First-principles data

Ni2FeO4 (space group Fd-3m)
functional: r2SCAN
maximum local magnetic moment: 3.55 μB
magnetization: 0.34 T
absolute DOS spin polarization at EF: 100 %

GdCuO2 (space group R-3m)
functional: r2SCAN+U
maximum local magnetic moment: 6.86 μB
magnetization: 0.00 T
energy advantage of parallel spin alignment over the best alternative arrangement: -4 meV per magnetic atom

EuTa2O6 (space group Pnma)
functional: r2SCAN
maximum local magnetic moment: 6.62 μB
magnetization: 0.00 T
energy advantage of parallel spin alignment over the best alternative arrangement: -7 meV per magnetic atom

MgNiMnF6 (space group P21/c)
functional: r2SCAN+U
maximum local magnetic moment: 4.25 μB
magnetization: 0.00 T
energy advantage of parallel spin alignment over the best alternative arrangement: -14 meV per magnetic atom

V3SiB6O12NI (space group I-4c2)
functional: r2SCAN+U
remark: the magnetic order is undecided
maximum local magnetic moment: 2.27 μB
magnetization: 0.00 T
energy advantage of parallel spin alignment over the best alternative arrangement: 0.0 meV per magnetic atom

CoFe3(PO4)4 (space group Pm)
functional: r2SCAN+U
maximum local magnetic moment: 3.98 μB
magnetization: 0.04 T
energy advantage of parallel spin alignment over the best alternative arrangement: -51 meV per magnetic atom

MgFeTi4O10 (space group Amm2)
functional: r2SCAN+U
maximum local magnetic moment: 3.40 μB
magnetization: 0.00 T
energy advantage of parallel spin alignment over the best alternative arrangement: -12 meV per magnetic atom

CaFeO3 (space group P2_1/m)
functional: r2SCAN
maximum local magnetic moment: 2.95 μB
magnetization: 0.00 T
energy advantage of parallel spin alignment over the best alternative arrangement: -102 meV per magnetic atom
experimental value: CaFeO3 (Pnma): ordered moment 3.5 μB (for Fe, the larger of two Fe moments, in a spiral model, at 15 K, by neutron diffraction, on a powder)

Ni3V2O8 (space group Cmce)
functional: r2SCAN+U
remark: the magnetic order is undecided
maximum local magnetic moment: 1.68 μB
magnetization: 0.17 T
energy advantage of parallel spin alignment over the best alternative arrangement: 0.0 meV per magnetic atom
experimental value: ordered moment 2.28 μB (single crystal, for Ni, 0.1 K, single-crystal neutron diffraction)

PbNiMn2O6 (space group R-3)
functional: r2SCANh
remark: the magnetic order is undecided
maximum local magnetic moment: 2.54 μB
magnetization: 0.00 T
energy advantage of parallel spin alignment over the best alternative arrangement: -46 meV per magnetic atom

YMnFeO5 (space group Pbam)
functional: r2SCAN+U
maximum local magnetic moment: 3.83 μB
magnetization: 0.26 T
energy advantage of parallel spin alignment over the best alternative arrangement: -44 meV per magnetic atom

Fe6GeSi (space group P4/mmm)
functional: r2SCAN
maximum local magnetic moment: 2.74 μB
magnetization: 1.78 T
absolute DOS spin polarization at EF: 49 %
energy advantage of parallel spin alignment over the best alternative arrangement: 98 meV per magnetic atom